Simulation summary

With HSE, we obtain for orthorhombic Li2TiTeO6 [Pnn2] a theoretical smallest direct gap of 4.23 eV. Experimentally, Li2TiTeO6 (Pnn2) has a band gap of 3.67 eV.

With r²SCAN, we obtain for monoclinic NaNbN2 [Cm] a ρ_calc of 4.94 g/cc, a decomposition energy (negative if stable) of -242 meV atom⁻¹ and an energy of cohesion of 5.26 eV atom⁻¹.

With r²SCAN, we obtain for hexagonal CaYSi4 [P6/mmm] a ρ_calc of 3.40 g/cc, an energy of cohesion of 4.59 eV atom⁻¹ and a D(E_F) of 0.44 per eV per atom.

With r²SCAN, we obtain for rhombohedral SmCN2 [R-3m] an E_f of -0.8 eV atom⁻¹.

With Boltzmann equation in r2SCAN, with Pb's mass set to 40, we obtain for PbAs2O6 [P-31m] (temperature: 300, mass of: Pb, mass: 40.0) an average lattice thermal conductivity at 300 K (BTE, r2SCAN) with the atomic mass of one element changed of 11.57 W/(m·K), a r2SCAN Boltzmann-transport lattice thermal conductivity κ_l along the best-conducting direction at 300 K after mass substitution on one element of 14.82 W/(m·K), a κ_lat along the lowest-conductivity axis (T = 300 K, BTE, r²SCAN, mass of one atomic species changed) of 5.07 W/(m·K), a ratio of maximum to minimum directional lattice thermal conductivity at 300 K from the Boltzmann transport equation with r2SCAN and an altered atomic mass for one element of 2.92, an isotopically pure average lattice thermal conductivity at 300 K (r2SCAN, BTE, one element's mass changed) of 11.58 W/(m·K) and a mean relative phonon linewidth at 300 K (BTE, r2SCAN, one element's mass changed) of 1.3 %.

With r²SCAN, we obtain for Au3PbBi2 [P-6m2] a ρ_calc of 12.79 g/cc, an energy of cohesion of 2.96 eV atom⁻¹ and a D(E_F) of 0.35 per eV per atom.

With optB86b-vdW, we obtain for rhombohedral LiCu [R-3m] a magnetization M of 0.0 Bohr magnetons per atom.

Calculations on Tl3AsS3 [R3m] with HSE yield a theoretical smallest direct gap of 1.50 eV.